Computed values

Task: estimate the r²SCAN result for NiAl7 (C2/m) (-1.5% biaxial strain in the (001) plane) (remark: doubtful: the k-mesh, or the interpolation on it, may be too coarse).
Answer: DOS near E_F (about ±0.2 eV) 0.374 states/eV per atom

Task: estimate the DFT-LDA result for an atomically thin sheet of ZrSn3S8 (zirconium tin sulfide).
Answer: valence band maximum below the vacuum level 6.79 eV

Q: What does GGA-PBEsol give for tetragonal Ba122 (I4/mmm, #139) (+2.4% isotropic strain within the (001) plane)?
A: The volume is 19.3 Å3/atom.
Experiment gives unstrained BaFe2As2 (I4/mmm) a volume of 20.43 Å³/atom (293 K, diffraction).

Task: estimate the TPSS result for Lu2RuFeSi2 (lutetium ruthenium iron silicide) (P-4m2, #115).
Answer: DOS near E_F (about ±0.2 eV) 0.698 states/eV per atom

Task: estimate the DFT-LDA result for InGaTe2 (indium gallium telluride) (P-6m2, #187).
Answer: E_f -0.31 eV per atom

Q: What does r²SCAN give for PtS (P42/mmc) (+3% biaxial strain in the (100) plane) (remark: without LO-TO splitting)?
A: The ω_max(Γ) is 434 1/cm.

Task: estimate the r²SCAN result for Ga2AlAsSb2 (Imm2, #44) (ε_biax = -3% in the (001) plane, all other strains zero).
Answer: mean nearest-neighbour distance 2.519 Å, min. Ga–1NN distance 2.468 Å and longest Ga bond length in the first coordination shell 2.581 Å

Task: estimate the GGA-PBEsol result for K2Mg5Sn3 intermetallic (I4/mmm, #139).
Answer: cell parameter a 4.937 Å, c lattice constant 23.27 Å, density 3.255 g/cc and mean nearest-neighbour distance 3.080 Å

Q: What does GGA-PBE give for HfNbTiN3 (hafnium niobium titanium nitride) (Imm2, #44)?
A: The DOS near E_F (about ±0.2 eV) is 0.356 states/eV per atom.

Task: estimate the SevenNet-0 (machine-learned potential) result for HfZrNi6B (hafnium zirconium nickel boride) (P4mm, #99).
Answer: Hill shear modulus 46.37 GPa, modulus of elasticity (Hill average) 129.0 GPa, C11 252.2 GPa, C12 167.3 GPa, C13 174.8 GPa and C33 229.7 GPa

Task: estimate the PBE+U result for EuOs2Si2 (europium osmium silicide) (Fddd, #70).
Answer: net spin moment 1.40 Bohr magnetons per atom

Task: estimate the PET-OMAD-S (machine-learned potential) result for Cu2CdGeTe4 (I-4, #82).
Answer: B_0 51 GPa

Task: estimate the PET-OMAD-S (machine-learned potential) result for Hg2SSe (R3m, #160) (in the Cd2SSe lattice).
Answer: B_0 60 GPa

Q: What does GFN1-xTB (tight binding) give for a sheet of MoS2 (+1.5% uniaxial strain along a shortest lattice vector) (remark: without LO-TO splitting)?
A: The ω_max(Γ) is 406 1/cm.

Q: What does GGA-PBE give for SOD-magnesium oxide (-2% isotropic strain within the (001) plane)?
A: The energy difference ΔE with respect to the unstrained lattice is 8.252 meV per atom and the average in-plane stress (tensile positive) is -4.375 GPa.

Q: What does MACE-MPA-0 (machine-learned potential) give for Ti6IrCu intermetallic (Pm-3, #200)?
A: The Hill shear modulus is 39.20 GPa, the modulus of elasticity (Hill average) is 108.4 GPa, the C11 is 201.8 GPa, the C12 is 130.1 GPa and the C44 is 41.63 GPa.

Task: estimate the r2SCAN+SOC result for RbGaCuAs2 (rubidium gallium copper arsenide) (P-4m2, #115) (remark: doubtful).
Answer: DOS near E_F (about ±0.2 eV) 0.193 states/eV per atom

Task: estimate the MACE-MPA-0 (machine-learned potential) result for TaNbN2 (Imm2).
Answer: E_f -1.09 eV per atom

Q: What does PW91 give for an atomically thin sheet of germanium phosphide?
A: The electron affinity χ is 3.88 eV.

Task: estimate the r²SCAN result for manganese metagermanate (R3c, #161) (P = 7.5 GPa) (remark: not the ground state).
Answer: volume 9.6 Å3/atom
When MnGeO3 (Pbca) at ambient pressure is measured, the volume is 12.20 Å³/atom (diffraction).

Task: estimate the GGA-PBEsol result for 10H-zinc sulfide (P6_3mc, #186) (uniaxially strained by -2% along [1-100]).
Answer: volume 19.0 Å3/atom
Experiment gives unstrained ZnS (10-layer polytype, P63mc) a volume of 19.76 Å³/atom (diffraction).

Task: estimate the AM05 result for Co3Ni4Cu3 intermetallic (P3m1, #156) (-3% isotropic strain within the (0001) plane).
Answer: computed band gap 0.00 eV

Q: What does HSE03 give for HfSi2C3 (P6_3mc, #186) (in the TiSi2C3 lattice)?
A: The computed minimum direct energy gap is 1.478 eV.

Task: estimate the SevenNet-0 (machine-learned potential) result for B2NP (R3m, #160).
Answer: Hill shear modulus 77.67 GPa, modulus of elasticity (Hill average) 211.1 GPa, C11 378.8 GPa, C12 298.4 GPa, C13 96.74 GPa and C33 504.2 GPa